GFN1-xTB (tight binding) predicts that orthorhombic In₅P₂As₂Sb in No. 44 (+3% equibiaxial strain in (001)) has a mean atomic volume of 28.9 Å³ per atom.
r2SCAN gives trigonal Te in No. 152 an electron band mass of 0.10 m₀. Experiment gives it an electron mass of 0.08 m_e (density-of-states).
r2SCAN gives full-Heusler NbFe₂Al in No. 225 a polycrystalline Poisson's ratio ν (Hill average) of 0.240, a longitudinal sound speed in the polycrystalline material of 7.450 km s⁻¹, a polycrystalline transverse sound velocity of 4.356 km s⁻¹ and a θD from the mean sound velocity of 617.0 K.
GLLB-SC predicts that hexagonal SnSiO₄ in No. 173 has a calculated band-gap energy of 6.23 eV.
PBE predicts that trigonal InGa₂As₂P in No. 156 (remark: doubtful: it includes the strain energy of another functional's geometry) has a formation energy from the elements of -0.27 eV per atom.
MACE-MPA-0 (machine-learned potential) predicts that tetragonal K₂Ca₂AsP in No. 99 (remark: without LO-TO splitting) has a highest optical phonon frequency at Γ of 230 cm-1.
WC predicts that defect chalcopyrite HgGa₂Se₄ (biaxially strained by -3% in the (110) plane, cell otherwise fixed) has a calculated Eg (direct) of 1.034 eV. In experiments on unstrained HgGa2Se4 (thiogallate, I-4), the smallest direct gap is 1.95 eV (300 K, optical).
r2SCAN predicts that orthorhombic Ca₂RuO₄ in No. 64 (biaxially strained by +2% in the (001) plane, cell otherwise fixed) has a total magnetic moment per atom of 0.29 Bohr magnetons per atom.
revPBE+D3(BJ) gives hexagonal Li3Sb in P63/mmc a mean atomic volume of 17.4 Å³ per atom. As measured, it has a volume of 19.88 Å³/atom (diffraction).
PBEsol predicts that a sheet of Sn2GeMgO4 (+1.6% uniaxial strain along a shortest lattice vector) (remark: doubtful) has an ionisation energy of 4.63 eV.
r2SCAN predicts that InAl5N5Sb in P3m1 (+2% biaxial strain in the (0001) plane, other dimensions held) has a DOS near EF (about ±0.4 eV) of 0.107 states/eV per atom, a strain energy of 10.88 meV atom⁻¹ and an average in-plane stress (tensile positive) of 6.040 GPa.
MACE-MPA-0 (machine-learned potential) gives SiC4 in R3m (-1% biaxial strain in the (0001) plane) a mean atomic volume of 7.4 Å³ per atom.
PBE+D3 predicts that an isolated sheet of CPH₆F has a mh* (harmonic average over directions) of 2.976 m₀.
GW (G0W0@PBE) predicts that trigonal HfSSe in No. 156 (+2% uniaxial deformation along [112̄0], cell otherwise fixed) has a calculated band-gap energy of 1.39 eV.
PBE gives goethite (HFeO₂) in No. 62 (+0.75% equibiaxial strain in (001)) (remark: not the ground state; doubtful) a total magnetic moment per atom of 1.06 Bohr magnetons per atom.
PBE gives gamma-TiFeH₂ in No. 65 a mean atomic volume of 7.5 Å³ per atom. Measurements on TiFeH2 (P2/m) find a volume of 7.78 Å³/atom (diffraction).
PBE gives trigonal Ru₂NiSi₆ in No. 164 a mean atomic volume of 14.7 Å³ per atom.
PBEsol gives rhombohedral Ga₂AsSb in No. 160 a mean atomic volume of 25.6 Å³ per atom.
LDA predicts that orthorhombic VWO₅ in No. 31 (-2.4% equibiaxial strain in (001)) has a DOS near EF (about ±0.4 eV) of 0.280 states/eV per atom, a near-EF spin polarization of 54.09 % and a largest atomic spin magnetic moment of 0.667 μ_B.
PBEsol gives rhombohedral GdB₃C₃ in No. 160 a ρ of 5.485 g cm⁻³, an average nearest-neighbour interatomic distance of 1.665 Å, a unit-cell edge length a of 7.396 Å, a lattice parameter c of 4.327 Å and an average distance from the Gd site to its 6 nearest neighbors of 2.504 Å.
PBE+U gives CuCr2Se2O10 in C2/m a largest atomic spin magnetic moment of 2.740 μ_B.
PBE predicts that cubic ZrS₂ in No. 225 (remark: doubtful) has a DOS near EF (about ±0.2 eV) of 0.126 states/eV per atom.
PBEsol predicts that monoclinic Ga₄Al₄P₃As₅ in No. 6 (-0.8% [010] uniaxial strain) has an electron band mass of 0.15 m₀.
PET-OMAD-S (machine-learned potential) predicts that monoclinic BaMgBi₂Sb₂ in No. 8 (remark: without LO-TO splitting) has a highest optical phonon frequency at Γ of 258 cm-1.